First-principles data

Q: What does optB88-vdW give for zinc-blende AlAs (F-43m) (+3% uniaxial strain along [110])?
A: The volume is 23.8 Å³/atom.
Experimentally, unstrained AlAs (F-43m) has a volume of 22.67 Å³/atom (diffraction).

Q: What does DFT-HSE06 give for Sr2Sn4Sb3As (Cm, monoclinic)?
A: The calculated band gap is 0.24 eV.

Q: What does DFT-PBEsol give for Ga5N2P2As (R3m) (remark: without LO-TO splitting)?
A: The top optical phonon is 602 cm-1.

Task: estimate the DFT-HSE06 result for half-Heusler TiIrAs (F-43m) (at 8 GPa).
Answer: lattice constant a 5.803 Å, density 10.71 g/cm³, mean distance to the nearest neighbour 2.513 Å, shortest distance from Ir to its first shell of neighbours 2.513 Å, longest distance from Ir to its first shell of neighbours 2.513 Å and change in volume -3.709 %

Task: estimate the r²SCAN+SOC result for CsAgAsCl6 (C2, monoclinic) (+1% strain applied along the [001] axis) (remark: doubtful: the average over energy may be far from the value at the Fermi level itself, and can even change the other way).
Answer: density of states within about 0.2 eV of the Fermi level 0.583 states/eV per atom

Task: estimate the MACE-MPA-0 (machine-learned potential) result for LaAu2Zn2 intermetallic (I4/mmm, tetragonal) (+1.5% uniaxial deformation along [001], cell otherwise fixed).
Answer: energy relative to the unstrained cell 1.438 meV/atom and uniaxial stress, positive in tension 1.425 GPa

Q: What does DFT-HSE06 give for wurtzite aluminum nitride (+1% strain applied along the [0001] axis)?
A: The calculated band gap is 5.62 eV.
When unstrained AlN (2H, P63mc) is measured, the band gap is 6.2 eV (direct).

Q: What does r²SCAN+D3(BJ) give for the tin platinum sulfide SnPtS4 (P3m1, trigonal) (2/2 superlattice)?
A: The density is 5.833 g/cm³, the mean distance to the nearest neighbour is 2.474 Å, the lattice constant a is 3.594 Å, the lattice constant c is 22.50 Å, the mean distance from Sn to its 6 nearest neighbours is 2.551 Å and the mean distance from Pt to its 6 nearest neighbours is 2.398 Å.

Task: estimate the DFT-PBEsol result for ScMnAsO (P4/nmm, tetragonal) (+1% biaxial strain parallel to (001)) (remark: without LO-TO splitting).
Answer: top optical phonon 540 cm-1

Q: What does HISS give for Pd2Sn3 intermetallic (P-3m1, trigonal) (fixed Pd2Ga3 cell) (remark: without LO-TO splitting)?
A: The top optical phonon is 270 cm-1.

Task: estimate the AM05+SOC result for D03 Fe3Ga (remark: doubtful).
Answer: net moment 1.48 μB/atom

Q: What does DFT (LDA) give for Mg2Zn2Se3Te (Pm, monoclinic)?
A: The volume is 25.3 Å³/atom.

Q: What does DFT-HSE06 give for NiPtPd8Bi2 intermetallic (C2/m, monoclinic)?
A: The density of states within about 0.4 eV of the Fermi level is 0.508 states/eV per atom.

Task: estimate the DFT-HSE06 result for V4WRu intermetallic (Cmmm, orthorhombic) (-2% biaxial strain parallel to (001)).
Answer: calculated band gap 0.00 eV

Task: estimate the DFT-r2SCAN result for Ta3MoW4 intermetallic (Cmmm, orthorhombic).
Answer: energy of formation -0.09 eV/atom

Task: estimate the DFT (LDA) result for the vanadium gallium tin carbide V4GaSnC2 (P-6m2, hexagonal).
Answer: calculated band gap 0.00 eV

Q: What does DFT-r2SCAN give for Ca2CN2O (R-3m, rhombohedral)?
A: The energy of formation is -1.78 eV/atom.

Q: What does DFT (LDA) give for TiRuAl2 intermetallic (P-6m2, hexagonal)?
A: The elastic Debye temperature is 525.0 K.

Task: estimate the DFT (LDA) result for the scandium zirconium nitride Sc2ZrN3 (Immm, orthorhombic) (-1% strain applied along the [010] axis).
Answer: volume 11.0 Å³/atom

Q: What does DFT-PBEsol give for CaGeF6 (Fm-3m, cubic)?
A: The lowest optical phonon at the zone centre (negative if imaginary) is -28.06 cm⁻¹, the mean electronic relative permittivity is 1.928, the long-wavelength refractive index (mean over directions) is 1.389 and the birefringence (extraordinary less ordinary index) is 0.000.

Task: estimate the DFT-r2SCAN result for MnCoPtNi intermetallic (Pmmm, orthorhombic) (-0.75% biaxial strain parallel to (001)).
Answer: net moment 1.71 μB/atom

Task: estimate the PBEsol+SOC result for W2Se3Te (P-6m2) (remark: doubtful).
Answer: mean electron mass 0.60 m_e

Q: What does r²SCAN+rVV10 give for the hafnium silver tin nitride Hf4AgSnN2 (P-6m2, hexagonal)?
A: The volume is 16.1 Å³/atom.

Q: What does vdW-DF2 give for CoCN2 (P63/mmc) (remark: without LO-TO splitting)?
A: The top optical phonon is 1906 cm-1.